Simulation summary

formula; symmetry; theory; volume [Å³ per atom]; expt.
Sr3ZnCoO6; P-1, #2; r2SCAN+U; 13; Sr3ZnCoO6 (R-3c): volume 13.04 Å³/atom (295 K, diffraction)
Sc3Ni8Sn; R3m, #160; r2SCAN; 13; -
Sc3Re2Si4; C2/c; r2SCAN; 16; -
Ti3NTe; Cmcm; r2SCAN; 15; -
CaPt3P; I4mm, #107; r2SCAN; 17; -
WMoTe2Se2; P3m1, #156; r2SCAN+rVV10; 23; -
RhIr6Pt; P4/mmm, #123; r2SCAN; 14; -
NiMoO(PO4)2; Pnma; r2SCAN+U; 13; -